| formula | space group | system | theory | remark | result | experiment |
|---|---|---|---|---|---|---|
| ordered Ga0.5Al0.5N | P3m1 | +0.8% biaxial strain in the (0001) plane | PET-MAD-S 1.6+D3(BJ) (machine-learned potential) | - | volume per atom 10.9 Å^3/atom | - |
| ordered Sn0.25Ge0.25Si0.5O2 | C2 | +1.6% uniaxial strain along [100] | r2SCAN+rVV10 | - | electron effective mass 0.54 mₑ | - |
| L12 Pt3Cr | Pm-3m | - | r²SCAN | - | volume per atom 14.8 Å^3/atom | volume = 14.52 Å³/atom (diffraction) |
| ordered AlSe0.5S0.5 | P-6m2 | +2.4% biaxial strain in the (0001) plane | PBE+D3(BJ) | - | frequency of the lowest Γ-point optical mode (negative values denote imaginary frequencies) 27.26 1/cm; one-third of the trace of the high-frequency dielectric tensor 6.227 | - |
| GeSb2Te4 | - | sheet | r²SCAN | doubtful | ionisation energy 4.69 eV | - |
| CsTlF2 | P4/mmm | - | PBEsol | - | frequency of the lowest Γ-point optical mode (negative values denote imaginary frequencies) -141.5 1/cm | - |
| ordered TiSnS2.5Se1.5 | Pm | -0.8% uniaxial strain along [100] | LDA | - | theoretical energy gap 0.00 eV | - |
| TiSiC2 | P3m1 | +0.75% biaxial strain in the (0001) plane | PBEsol | doubtful | εs 23.0 | - |
| tausonite (TiSrO3) | - | - | HSE06 | - | theoretical lowest direct bandgap 3.713 eV | smallest direct gap = 3.85 eV (spectroscopic ellipsometry at room temperature) |
| Zn2As2O7 | C2/m | +2% uniaxial strain along [010] | HSE06@PBE | - | theoretical lowest direct bandgap 4.380 eV | - |
| Pt2MoY | Amm2 | - | PBEsol | - | formation energy -0.45 eV per atom | - |
| Nb2WCN2 | P3m1 | +1.6% uniaxial strain along [0001], other dimensions held | revTPSS | - | mean density of states in a window of roughly ±0.2 eV centred on EF 0.148 states/eV per atom | - |